DFT results

When GaCo2Fe2 [R-3m] is calculated with r2SCAN, the V/N is 11.7 A^3/atom. When Bi15ScZr16O56 [R-3m] is calculated with r2SCAN, the V/N is 14.2 A^3/atom. When AlMn3C [Pm-3m] is calculated with r2SCAN, the V/N is 12.4 A^3/atom. When UMgSr2O6 [P21/c] is calculated with r²SCAN+rVV10, the V/N is 13.6 A^3/atom. When rock-salt YTe [Fm-3m] is calculated with r2SCAN, the V/N is 29.3 A^3/atom. In the lab, it shows a volume of 28.57 Å³/atom (diffraction). When IrTe2 [P-3m1] is calculated with vdW-DF-cx, the V/N is 24.0 A^3/atom. Experiment gives IrTe2 (C2) a volume of 23.77 Å³/atom (100 K, diffraction). We ran r2SCAN on Ag7MgP8O28 [C2] and found that its V/N is 12.3 A^3/atom. We ran r2SCAN on Zn3Ir [Pm-3m] and found that its V/N is 13.6 A^3/atom. When IrMn3Sc2 [C2/m] is calculated with r2SCAN, the V/N is 16.3 A^3/atom. When V12HfCa3O32 [C2/m] is calculated with HSE06, the V/N is 13.2 A^3/atom. We ran r2SCAN on Fe5ZrSi3 [P4/mmm] and found that its V/N is 13.0 A^3/atom. When Bi3O4Cl [C2/c] is calculated with r2SCAN, the V/N is 19.1 A^3/atom. Measurements on it find a volume of 18.66 Å³/atom (293 K, diffraction). We ran r²SCAN+rVV10 on ZnCu2GeTeSe3 [Cm] and found that its V/N is 22.8 A^3/atom. When Ba5Yb8Zn4O21 [I4/m] is calculated with HSE06, the V/N is 13.8 A^3/atom. As measured, it has a volume of 13.84 Å³/atom (diffraction). When Sn2La2O7 [P-1] is calculated with r2SCAN, the V/N is 15.5 A^3/atom. We ran r2SCAN on Ag5Pt [C2/m] and found that its V/N is 16.8 A^3/atom.